compound	symmetry	system	experiment	theory	remark	result
Fe5Ir4	I4/mmm	-	-	DFT-r2SCAN	not the ground state	density of states within about 0.2 eV of the Fermi level 0.913 states/eV per atom; spin polarisation near the Fermi level -6.34 %; largest spin moment on one atom 2.843 μB
MgNbRh2	Fm-3m	on the lattice of MgNbFe2	-	AM05	-	density of states within about 0.2 eV of the Fermi level 0.679 states/eV per atom; mean Fermi velocity 3.333 10⁵ m/s
Ba2CuO3	Immm	+2.4% biaxial strain in the (001) plane	-	DFT-r2SCAN	-	density of states within about 0.2 eV of the Fermi level 0.117 states/eV per atom; energy relative to the unstrained cell 8.173 meV/atom; mean in-plane stress, positive in tension 3.276 GPa
HfZr4Zn5	P4/mmm	-1.6% uniaxial strain along [100]	-	DFT-r2SCAN	-	density of states within about 0.2 eV of the Fermi level 0.254 states/eV per atom; energy relative to the unstrained cell 1.062 meV/atom; uniaxial stress, positive in tension -1.219 GPa
FeInMn6O2	Fm-3m	-2.4% biaxial strain in the (001) plane	-	DFT-r2SCAN	-	density of states within about 0.2 eV of the Fermi level 0.486 states/eV per atom; spin polarisation near the Fermi level -41.31 %; largest spin moment on one atom 3.715 μB; energy relative to the unstrained cell 6.049 meV/atom; mean in-plane stress, positive in tension -3.017 GPa
Al4Ir2Mn	R-3m	-	-	DFT-HSE06	-	density of states within about 0.2 eV of the Fermi level 0.230 states/eV per atom; spin polarisation near the Fermi level -29.88 %; shear modulus (Hill average) 82.01 GPa; Young's modulus (Hill average) 210.7 GPa; elastic constant C11 301.9 GPa; elastic constant C12 124.9 GPa
AgAu3Cu3In	P-6m2	at 9 GPa	-	WC	-	density of states within about 0.2 eV of the Fermi level 0.231 states/eV per atom
LaNiRuGe2	I-4m2	-	-	HSE12	-	density of states within about 0.2 eV of the Fermi level 0.254 states/eV per atom
Fe3Ge	Pm-3m	+3% biaxial strain in the (001) plane	unstrained Fe3Ge (Pm-3m): ordered moment = 2.2 μB (for Fe, magnetization and Mossbauer spectroscopy)	DFT (LDA)	-	density of states within about 0.2 eV of the Fermi level 0.935 states/eV per atom; mean Fermi velocity 2.174 10⁵ m/s; spin polarisation near the Fermi level -62.17 %; largest spin moment on one atom 2.273 μB
Ni3Sn-type InNi3	-	+1.5% biaxial strain in the (0001) plane	-	DFT-r2SCAN	-	density of states within about 0.2 eV of the Fermi level 0.815 states/eV per atom; spin polarisation near the Fermi level -58.93 %; largest spin moment on one atom 0.296 μB
Ge2IrMn2Sc3Sn	Amm2	+4.5% uniaxial strain along [010]	-	DFT-PBEsol	-	density of states within about 0.2 eV of the Fermi level 0.709 states/eV per atom; spin polarisation near the Fermi level -25.06 %; largest spin moment on one atom 2.852 μB; energy relative to the unstrained cell 10.58 meV/atom; uniaxial stress, positive in tension 4.334 GPa
CdO4Sn2Zn	Cmmm	-	-	DFT-r2SCAN	-	density of states within about 0.2 eV of the Fermi level 0.061 states/eV per atom
BaMnNiP2	I-4m2	-	-	LAK	-	density of states within about 0.2 eV of the Fermi level 0.372 states/eV per atom
Cs4O4Pt	C2/m	-	-	DFT-PBEsol	-	density of states within about 0.2 eV of the Fermi level 1.236 states/eV per atom
NbTiZn4	F-43m	-4.5% biaxial strain in the (001) plane	-	DFT-HSE06	-	density of states within about 0.2 eV of the Fermi level 0.551 states/eV per atom
LaPd4Zn	F-43m	-	-	SCAN	-	density of states within about 0.2 eV of the Fermi level 0.382 states/eV per atom